[HSE06 hybrid DFT] L12 ErPt₃: lattice constant a = 4.060 Å [measured: a = 4.05 Å (ordered Cu3Au type)]
[r2SCANh] NaYTe₄O₁₀ (space group P4₂/nbc, No. 133): lattice constant a = 8.969 Å, lattice constant c = 13.379 Å [measured: a = 8.934, c = 13.485 Å (298 K, diffraction)]
[MS2] γ'-MoC (space group P63/mmc): lattice constant a = 2.992 Å, lattice constant c = 10.678 Å [measured: a = 2.932, c = 10.97 Å (γ′, hexagonal, x-ray diffraction)]
[HSE06+D3] orthorhombic V₂O₅ (space group Pmmn, No. 59): lattice constant a = 3.524 Å, lattice constant b = 11.381 Å, lattice constant c = 4.353 Å [measured: a = 11.52 Å (oP14, on the paper's own axes)]
[r2SCAN+D3] chalcopyrite CuGaSe₂: lattice constant a = 5.577 Å, lattice constant c = 11.036 Å [measured: a = 5.6 Å (experimental value quoted from Hahn et al.)]
[AM05] InAlP2 (space group I-42d): lattice constant a = 5.675 Å, lattice constant c = 11.317 Å
[r2SCAN+rVV10] KH₃Se₂O₆ (space group Pbcn, No. 60): lattice constant a = 15.927 Å, lattice constant b = 6.075 Å, lattice constant c = 6.246 Å
[r2SCAN-L] NaBa₂Cu₃S₅ (space group C2/m, No. 12): lattice constant a = 16.521 Å, lattice constant b = 5.535 Å, lattice constant c = 10.360 Å, cell angle β = 98.46 degrees
[r2SCAN+D3] delafossite CoPdO2 (space group R-3m): lattice constant a = 2.814 Å, lattice constant c = 17.718 Å [measured: a = 2.831, c = 17.746 Å (delafossite 3R, hexagonal setting, powder X-ray diffraction)]
[B3LYP] Cr3C2 (space group Pnma): lattice constant a = 5.699 Å, lattice constant b = 2.808 Å, lattice constant c = 11.810 Å [measured: a = 5.53 Å (oP20, on the paper's own axes)]
[optB86b-vdW] CeOs₄P₁₂ (space group Im3̄, No. 204): lattice constant a = 8.103 Å [measured: a = 8.063 Å (filled skutterudite, LaFe4P12 type)]
[r2SCAN+rVV10] corundum-type Ti₂O₃: lattice constant a = 5.085 Å, lattice constant c = 13.723 Å [measured: a = 5.15 Å (rhombohedral)]
[vdW-DF-cx] HoIr2 (space group Fd-3m): lattice constant a = 7.480 Å [measured: a = 7.49 Å (C15 Cu2Mg type)]
[HSE06+D3] zircon TbVO₄: lattice constant a = 7.100 Å, lattice constant c = 6.246 Å [measured: a = 7.166, c = 6.317 Å (zircon, powder x-ray diffraction)]
[revPBE] CoS₂ (space group Pa3̄, No. 205): lattice constant a = 5.548 Å [measured: a = 5.536 Å (single crystal)]
[vdW-DF2] spinel ZnCr2S4 (space group Fd-3m): lattice constant a = 10.275 Å [measured: a = 9.94 Å (H1_1 (spinel type), diffraction)]
[PBE0] rock-salt EuSe (space group Fm-3m): lattice constant a = 6.213 Å [measured: a = 6.19 Å]
[HSE06 hybrid DFT] rhombohedral LaAlO₃: lattice constant a = 5.360 Å, lattice constant c = 13.069 Å [measured: a = 3.79 Å (rhombohedrally distorted perovskite, pseudo-cubic cell)]
[vdW-DF2] GdAs (space group Fm3̄m, No. 225): lattice constant a = 6.058 Å [measured: a = 5.854 Å]
[r2SCAN+D3] alpha-Bi₂Mo₃O₁₂ (remark: D3 may have made this false): lattice constant a = 7.684 Å, lattice constant b = 11.409 Å, lattice constant c = 11.869 Å, cell angle β = 114.92 degrees
[optB86b-vdW] hexagonal PtPb: lattice constant a = 4.340 Å, lattice constant c = 5.526 Å [measured: a = 4.25, c = 5.46 Å (NiAs type (B8))]
[RPBE] MgTe₂O₅ (space group Pbcn, No. 60): lattice constant a = 7.509 Å, lattice constant b = 11.035 Å, lattice constant c = 6.186 Å [measured: a = 7.239, b = 10.658, c = 5.988 Å (295 K, diffraction, on the paper's own axes)]
[r2SCANh] green phase BaTm₂CuO₅: lattice constant a = 11.979 Å, lattice constant b = 5.582 Å, lattice constant c = 7.029 Å [measured: a = 12.095, b = 5.6, c = 7.06 Å (diffraction, on the paper's own axes)]
[optB88-vdW] Ca(OH)2 (space group P-3m1): lattice constant a = 3.583 Å, lattice constant c = 4.823 Å [measured: a = 3.58 Å (given as in-layer Ca-Ca distance)]
[revTPSS] tetragonal TlInTe₂ (space group I4/mcm, No. 140): lattice constant a = 8.467 Å, lattice constant c = 7.176 Å [measured: a = 8.478, c = 7.186 Å (diffraction)]
[r2SCAN+D4] Cd3As2 (space group I41/acd): lattice constant a = 12.668 Å, lattice constant c = 25.518 Å [measured: a = 12.67, c = 25.48 Å (α, body-centered tetragonal, single crystal, X-ray Weissenberg photographs)]
[HSEsol] Ca₂Mg₅Si₈O₂₂(OH)₂ (space group C2/m, No. 12): lattice constant a = 9.807 Å, lattice constant b = 17.927 Å, lattice constant c = 5.252 Å, cell angle β = 104.64 degrees
[revPBE+D3] Pb₂V₂O₅(SeO₃)₂ (space group P1̄, No. 2) (remark: D3 may have made this false): lattice constant a = 6.920 Å, lattice constant b = 7.274 Å, lattice constant c = 9.983 Å, cell angle α = 96.55 degrees, cell angle β = 92.39 degrees, cell angle γ = 95.11 degrees
[r2SCAN+D3] SiS2-type BeCl₂: lattice constant a = 5.178 Å, lattice constant b = 9.737 Å, lattice constant c = 5.203 Å [measured: a = 5.285, b = 9.807, c = 5.227 Å (diffraction, on the paper's own axes)]
[OFR2] Ni₃S₄ (space group Fd3̄m, No. 227): lattice constant a = 9.366 Å [measured: a = 9.48 Å]
[DFT-LDA] LiCa3OsO6 (space group R-3c): lattice constant a = 9.066 Å, lattice constant c = 10.551 Å [measured: a = 9.274, c = 10.78 Å (290 K, diffraction)]
[revPBE] CaSiN2 (space group Pbca): lattice constant a = 5.205 Å, lattice constant b = 10.357 Å, lattice constant c = 14.920 Å [measured: a = 5.123, b = 10.207, c = 14.823 Å (150 K, diffraction, on the paper's own axes)]